Simulation summary

With PET-MAD-S 1.6 (machine-learned potential), we obtain for In2Ga2AlAs5 (space group R3m) a formation enthalpy of -0.43 eV/atom.
Calculations on Sb2 Se1 Te2 (space group Cm) with rev-vdW-DF2 yield a formation enthalpy of -0.18 eV/atom.
Calculations on Ge2 Si2 Ti1 Zr1 (space group F222) with LDA (remark: doubtful: it includes the strain energy of another functional's geometry) yield a formation enthalpy of -0.58 eV/atom.
With PBE+D3(BJ), we obtain for Al1 Cu2 In1 O4 (space group P-3m1) (remark: doubtful: it includes the strain energy of another functional's geometry) a formation enthalpy of -1.47 eV/atom.
With r2SCAN, we obtain for Sr1 Zn5 (space group P6/mmm) a formation enthalpy of -0.23 eV/atom.
With r2SCAN, we obtain for Mn1 W1 (space group Cmm2) (remark: doubtful: it includes the strain energy of another functional's geometry) a formation enthalpy of 0.27 eV/atom.
Calculations on Ge1 Mg1 N2 (space group P3m1) with MACE-MPA-0 (machine-learned potential) yield a formation enthalpy of -0.45 eV/atom.
Calculations on rock-salt TaC (space group Fm-3m) with PET-MAD-S 1.6 (machine-learned potential) yield a formation enthalpy of -0.73 eV/atom. Measurements on it find a formation enthalpy of -35 kcal/mol, or -0.759 eV/atom (298 K).
With PBEsol, we obtain for NiAs-type CrSb (remark: doubtful: it includes the strain energy of another functional's geometry) a formation enthalpy of 0.17 eV/atom. As measured, CrSb (P63/mmc) has a formation enthalpy of -6 kJ/mol, or -0.031 eV per atom (give or take 0.028, at 298 K, by direct synthesis calorimetry).
Calculations on Pb8TeSSe6 (space group P2/m) with MACE-MPA-0 (machine-learned potential) yield a formation enthalpy of -0.54 eV/atom.
Calculations on Al1 O6 Ti3 (space group R3) with RPBE (remark: doubtful: it includes the strain energy of another functional's geometry) yield a formation enthalpy of -2.65 eV/atom.
With MACE-MPA-0 (machine-learned potential), we obtain for O7 Sc2 Ti2 (space group C2/m) a formation enthalpy of -3.46 eV/atom.
With PBEsol, we obtain for Pb5 S2 Se2 Te1 (space group R-3m) a formation enthalpy of -0.50 eV/atom.
With PET-OMat-S (machine-learned potential), we obtain for Ge1 Si1 Ti1 (space group F222) a formation enthalpy of -0.46 eV/atom.
With PET-MAD-S 1.6 (machine-learned potential), we obtain for S4 Sn1 Ti1 (space group C2/m) (remark: doubtful: it includes the strain energy of another functional's geometry) a formation enthalpy of -0.98 eV/atom.
Calculations on As2 In4 P1 Sb1 (space group Pmm2) with PBEsol yield a formation enthalpy of -0.15 eV/atom.
Calculations on Hf1 Ni4 Si4 Zr1 (space group Cmmm) with MACE-MPA-0 (machine-learned potential) yield a formation enthalpy of -0.80 eV/atom.
Calculations on a sheet of SnGeS2Se2 (space group Pm) (1 layer) with MACE-MPA-0+D3(BJ) (machine-learned potential) yield a formation enthalpy of -0.25 eV/atom.
With revPBE, we obtain for Hf3 O8 Zr1 (space group Cmmm) (remark: doubtful: it includes the strain energy of another functional's geometry) a formation enthalpy of -3.34 eV/atom.
Calculations on an atomically thin sheet of Bi1 Sb1 Te3 (space group R3m) (layer number N = 1) with SevenNet-l3i5+D3(BJ) (machine-learned potential) yield a formation enthalpy of -0.11 eV/atom.
With optB88-vdW, we obtain for orthorhombic NiGe (space group Pnma) (remark: doubtful: it includes the strain energy of another functional's geometry) a formation enthalpy of -0.18 eV/atom.
With rSCAN, we obtain for Hf1 O8 Sn2 Ti1 (space group Imm2) (remark: doubtful: it includes the strain energy of another functional's geometry) a formation enthalpy of -2.68 eV/atom.
Calculations on B4 Rb4 S7 Se5 (space group P1) with r2SCAN yield a formation enthalpy of -0.79 eV/atom.
Calculations on SnPbSi2 (space group P3m1) with PET-OMAD-S (machine-learned potential) yield a formation enthalpy of 0.30 eV/atom.